First-principles data

GaP, Si_Ga, 1 in 16 | PET-OMat-S (machine-learned potential) | substitutional energy 0.7 eV
CoFe (R-3m) | PBE | cell volume per atom 11 Å3/atom; vs experiment: CoFe (Pm-3m): volume = 11.66 Å³/atom (diffraction)